Calculated properties

Task: estimate the r²SCAN result for Ir3MgB2 (space group No. 191).
Answer: formation energy -0.42 eV atom⁻¹

Task: estimate the r2SCAN+U result for Fe2CeBa2O6 (space group No. 166).
Answer: largest spin magnetic moment in an atom-centered sphere 3.21 μB

Task: estimate the r2SCAN+rVV10 result for HfPm2Rb2Te6 (space group No. 12).
Answer: b-axis hole effective mass 0.30 mₑ, hole eff. mass (a direction) 0.37 mₑ and hole effective mass perpendicular to the ab plane 6.7 mₑ

Q: What does r2SCAN with spin–orbit coupling give for C4H11AuBIN2 (space group P-1)?
A: The valence-band spin-splitting energy is 0.00 meV, the α (VB spin splitting) is 0.00 eV Å, the spin-splitting energy ΔE (CB) is 0.00 meV and the spin-splitting parameter α of the conduction band is 0.00 eV Å.

Q: What does r²SCAN give for Ni2TiSc2 (space group No. 127)?
A: The lightness in the CIE L*a*b* color space is 78, the CIE a* is 0.00, the CIELAB yellow-blue coordinate b* is 0.00 and the chroma in the CIE L*a*b* colour space is 1.

Task: estimate the r2SCAN+U result for PuPbK2Cl8 (space group No. 10).
Answer: magnitude of the Pu spin magnetic moment with spin-orbit coupling 3.68 μB and total ms (with SOC) 3.86 μB per formula unit

Q: What does r2SCAN shifted to the HSE06 gap give for ZnMg2As2 (space group No. 156)?
A: The RI at 589 nm (polarization ⊥ c) is 3.73 and the refractive index n in the crystallographic c direction at λ = 589 nm is 3.91.

Q: What does r2SCAN+U give for trirutile MoCr2O6?
A: The net spin moment is 0.00 μB/atom.

Task: estimate the r²SCAN result for WSrBa2O6 (space group No. 14).
Answer: shear modulus G 38.0 GPa, Young's modulus (Y) 103 GPa, lateral contraction ratio ν 0.35, calculated density 6.73 g/cm³, bulk modulus 112 GPa and universal anisotropic index 0.88

Task: estimate the r²SCAN result for SnIn2Zr9 (space group No. 123).
Answer: Re(ε) at 633 nm -3.0 and imaginary part of the dielectric function at 633 nm 20

Task: estimate the r2SCAN+rVV10 result for RhH2F6 (space group No. 15).
Answer: mean Bader effective charge QB of Rh 1.97 e, mean Bader effective charge QB of H 0.76 e and mean Bader effective charge QB of F -0.58 e

Task: estimate the r²SCAN result for Sn2Ga3PdCa3 (space group No. 189).
Answer: electronic DOS at the Fermi energy 0.30 per eV per atom

Task: estimate the r²SCAN result for Sr2AuGe2 (space group C2/m).
Answer: electron occupation of the 5d subshell per gold atom 9.7, barycentre of the filled part of the Au 5d band referenced to the Fermi energy -4.79 eV, electron occupation of the 4s subshell per germanium atom 1.6, barycentre of the filled part of the Ge 4s band referenced to the Fermi energy -8.21 eV, electron occupation of the 4p subshell per germanium atom 3.6 and barycentre of the filled part of the Ge 4p band referenced to the Fermi energy -2.08 eV

Q: What does r²SCAN give for Ga2SrBa8 (space group No. 12)?
A: The C44 is 9.3 GPa, the C55 is 5.8 GPa, the C66 is 11.0 GPa, the C15 is 0.1 GPa, the C25 is -0.6 GPa and the C35 is 1.3 GPa.

Q: What does r²SCAN give for GaZn3Ni4 (space group No. 51)?
A: The mean Bader effective charge QB of Ni is -0.26 e, the mean Bader effective charge QB of Zn is 0.24 e and the mean Bader effective charge QB of Ga is 0.30 e.

Task: estimate the r²SCAN result for MgPtAsO6 (space group P-31c).
Answer: N(EF) including spin-orbit coupling 0.48 per eV per atom

Task: estimate the r²SCAN result for Pb2TcTh6 (space group No. 189).
Answer: unscreened free-electron (Drude) plasma energy 2.89 eV, unscreened plasma energy (minimum over polarisation directions) 2.32 eV, first (lowest) plasmon energy 13.26 eV, localised surface plasmon Q factor (−ε1/ε2) for 633 nm light 0.42, solar absorptance αs (opaque) 33 % and T_lum (film thickness 10 nm) 20 %

Task: estimate the r2SCAN+rVV10 result for BiLa2Tl3Se6 (space group No. 12).
Answer: me* along [10−1] 0.13 mₑ, electron effective mass along a direction 5° from [101] 0.42 mₑ and b-axis electron effective mass 0.54 mₑ

Q: What does r²SCAN give for Mg5Sc4 (space group No. 139)?
A: The d(log moment)/d(log volume) is 0.52 and the bulk modulus is 47.7 GPa.

Q: What does r2SCAN+rVV10 give for C6H8ClNO2 (space group P21/c)?
A: The mean Bader atomic volume of carbon is 9.5 Å3, the mean Bader atomic volume of hydrogen is 4.5 Å3, the mean Bader atomic volume of oxygen is 16.0 Å3, the mean Bader atomic volume of nitrogen is 13.0 Å3 and the mean Bader atomic volume of chlorine is 34.4 Å3.

Task: estimate the HSE06 result for SrK4Br6 (space group No. 167).
Answer: calculated min. direct gap 5.51 eV, bandgap calculated with spin–orbit coupling (SOC) 5.36 eV and calculated direct gap Eg,dir with spin-orbit coupling included 5.36 eV

Task: estimate the r2SCAN+rVV10 result for ordered HgGaI0.5Br0.5 (space group No. 26).
Answer: Br NQCC (absolute value) 36.1 MHz and highest nuclear quadrupole resonance frequency of bromine 18.5 MHz

Task: estimate the r2SCAN+U result for CrAlO3 (space group No. 148).
Answer: conduction-band effective mass parallel to the ab plane 8.2 mₑ and electron effective mass along the c axis 4.0 mₑ

Q: What does GW (G0W0 from HSE06) give for β-SnSe (space group Cmcm)?
A: The calculated min. direct gap is 0.94 eV, the Z(VBM) is 0.79, the quasiparticle weight at the conduction band minimum is 0.79, the bandgap calculated with spin–orbit coupling (SOC) is 0.69 eV and the calculated direct gap Eg,dir with spin-orbit coupling included is 0.89 eV.
When SnSe (orthorhombic (GeS-type, Pnma)) is measured, the smallest direct gap is 1.07 eV (single crystal, 20 K, photoreflectance). When SnSe (orthorhombic distorted rock salt) is measured, the band gap is 0.9 eV (300 K, indirect).